{"formula": "CdI2-type HfS2", "case": "sheet, layer count 1", "xc": "PBE+D3(BJ)", "⟨d_NN⟩ [Å]": 2.547, "out-of-plane distance between the outermost atoms [Å]": 2.918, "a-axis lattice constant [Å]": 3.616}
{"formula": "rutile HfO2", "case": "N_O, 1-in-16 replacement", "xc": "DFT-PBE", "remark": "doubtful: it includes the strain energy of another functional's geometry", "substitution energy E_sub [eV]": 5.4}
{"formula": "PdSeS", "sg": "P21/c", "case": "(010) surface, 11.5 Å film", "xc": "DFT-PBEsol", "work function Φ [eV]": 4.8}
{"formula": "SnSO4", "sg": "#62", "case": "sheet, layer count 1", "xc": "DFT (LDA)", "calculated minimum direct energy gap [eV]": 4.369}
{"formula": "WSSe", "sg": "#6", "case": "Vac_Se⁰ (site 4 of 4), 24-atom simulation cell, with respect to the elemental phases", "xc": "optB88-vdW", "remark": "doubtful: it includes the strain energy of another functional's geometry", "ΔE_f [eV]": 2.5}
{"formula": "ordered Ga0.5Al1.5O3", "sg": "#146", "case": "Vac_Al⁰ (site 3 of 3), 40 atoms/cell", "xc": "DFT-r2SCAN", "M_tot per cell [μ_B]": 3, "maximum spin magnetic moment on a single atom [μ_B]": 0.521}
{"formula": "Hf2ZrS3Se3", "sg": "#8", "case": "sheet, 2L", "xc": "DFT-r2SCAN", "remark": "doubtful", "valence band maximum below the vacuum level [eV]": 6.0}
{"formula": "NbFeSb half-Heusler (110)", "case": "slab thickness = 10.4 Å", "xc": "DFT-PBEsol", "specific surface energy [J/m2]": 2.2}
{"formula": "CoNiGeSi", "sg": "Pmn21", "case": "(010) surface, 5.3 Å film", "xc": "PW91", "work function Φ [eV]": 4.7}
{"formula": "ZrTi4N5", "sg": "R-3m", "case": "neutral Zr vacancy, 40-atom cell, from the pure elements", "xc": "DFT-PBEsol", "ΔE_f [eV]": 2.9}
{"formula": "RuCuAl", "sg": "F-43m", "case": "Cd substituting for Al, 1 in 8", "xc": "MACE-MPA-0 (machine-learned potential)", "substitution energy E_sub [eV]": 1.4}
{"formula": "Li2NbSbO6", "sg": "R-3", "case": "neutral Sb vacancy, 40-atom cell", "xc": "DFT-PBE", "remark": "doubtful: the moment doesn't fit the electron count, so bands are partly filled on this k-mesh", "M_tot per cell [μ_B]": 3.975, "maximum spin magnetic moment on a single atom [μ_B]": 0.849}
{"formula": "Au3Cd (111)", "sg": "#221", "case": "slab thickness = 7.3 Å", "xc": "DFT-PBE", "calculated electronic band gap [eV]": 0.0}
{"formula": "Cd2ZnTe3", "sg": "P3m1", "case": "(11-20) surface, 6.9 Å film", "xc": "DFT-PBE", "EA [eV]": 3.8}
{"formula": "Ta3CN2", "sg": "#8", "xc": "DFT-PBEsol", "electronic density of states near the Fermi level (within about 0.2 eV) [states/eV per atom]": 0.446}
{"formula": "ordered Hf0.5Ti0.5O2", "sg": "#109", "experiment": "HfTiO4 (orthorhombic alpha-PbO2 type, disordered, Pbcn): formation enthalpy = -2034 kJ/mol (powder, 298 K, oxide-melt solution calorimetry with tabulated oxide enthalpies)", "xc": "optB88-vdW", "remark": "doubtful: it includes the strain energy of another functional's geometry", "formation energy per atom [eV atom⁻¹]": -3.6}
{"formula": "hcp Ru (10-10)", "sg": "#194", "case": "slab thickness = 11.6 Å", "xc": "DFT-PBE", "specific surface energy [J/m2]": 3.0}
{"formula": "VMo3Te2S6", "sg": "#6", "xc": "PET-MAD-S 1.6 (machine-learned potential)", "remark": "doubtful: it includes the strain energy of another functional's geometry", "formation energy per atom [eV atom⁻¹]": -0.8}
{"formula": "SnSSe", "sg": "C2/m", "experiment": "SnSSe (alloy, P-3m1): band gap = 1.59 eV (nanostructure, diffuse reflectance)", "xc": "LDA (VWN)", "calculated electronic band gap [eV]": 0.6}
{"formula": "2H-MoS2", "sg": "P63/mmc", "case": "under +2.4% of biaxial strain in the (0001) plane", "experiment": "unstrained MoS2 (β (hP6), P63/mmc): a = 3.16, c = 12.294 Å", "xc": "PBE+D3(BJ)", "a-axis lattice constant [Å]": 3.224, "lattice constant c [Å]": 11.97}
{"formula": "InGaO3", "sg": "R-3", "case": "(0001) surface, 14.1 Å film", "experiment": "bulk InGaO3 (β-Ga2O3 type, C2/m): band gap = 3.3 eV (approximate)", "xc": "HSE06@PBE", "calculated minimum direct energy gap [eV]": 3.302}
{"formula": "wurtzite CdS", "sg": "P63mc", "case": "(10-10) surface, 14.3 Å film", "experiment": "bulk CdS (wurtzite, P63mc): band gap = 2.42 eV (at Γ)", "xc": "PBE+D3(BJ)", "calculated minimum direct energy gap [eV]": 1.373}
{"formula": "MnIrSi", "sg": "#62", "xc": "r2SCAN+rVV10", "magnetization M [μ_B/atom]": 1.2}
{"formula": "tetragonal BiOCl", "sg": "#129", "experiment": "volume = 18.59 Å³/atom (diffraction)", "xc": "MACE-MPA-0+D3(BJ) (machine-learned potential)", "V/N [Å^3/atom]": 19}